Calculated properties

Calculations on hafnium titanate (HfTiO4) [No. 13] with HSE06 hybrid DFT yield a calculated Eg of 4.48 eV. Experiment gives HfTiO4 (orthorhombic, Pbcn) an optical gap of 3.42 eV (nanostructure, nanocrystalline sputtered film, allowed indirect transition, optical transmission).
With RPBE against the same structure, we obtain for PdBi2 [Pnnm] (compare: structure) a relative energy ΔE_RPBE with respect to the trial's reported lower-energy structure of 61 meV per atom.
With DFT (PBEsol), we obtain for Ti2VCo3 [P63/mmc] a calculated Eg of 0.00 eV.
With r2SCAN meta-GGA, we obtain for Al3Ni3Si4 [No. 229] an average volume per atom of 13.3 Å3/atom.
With an optimally tuned hybrid (PBE-based), we obtain for AsS3Tl3 [No. 160] a tuned short-range Hartree–Fock exchange fraction of 20.8 % and a Wannier function spread (tuning orbital) of 5.53 Å².
With r2SCAN meta-GGA, we obtain for CaLi2 [No. 123] an E_f of 0.05 eV/atom. As measured, CaLi2 (P63/mmc) has a formation enthalpy of -8.1 kJ/mol (by solution calorimetry).
Calculations on Li2BiFe3O8 [R-3m] with r2SCAN+U yield a calculated min. direct gap of 0.69 eV.
With r2SCAN meta-GGA, we obtain for Co2InZr2 [No. 127] (treated as non-magnetic) a ρ_calc of 8.20 g cm⁻³, a cohesion energy of 4.92 eV/atom and a density of states at the Fermi energy of 0.81 per eV per atom.